Simulation summary

r2SCAN0 gives LaPO₄ (lanthanum orthophosphate) (P2₁/c, #14) a computed band gap of 8.73 eV. In the lab, it shows a band gap of 8.7 eV. BLYP gives PrScO₃ (praseodymium scandate) (Pnma, #62) a lattice constant a of 5.909 Å, a lattice constant b of 8.194 Å and a lattice constant c of 5.696 Å. In experiments on PrScO3 (Pnma), a = 5.78, b = 8.024, c = 5.607 Å (orthorhombic perovskite, Pnma setting, powder X-ray diffraction, on the paper's own axes).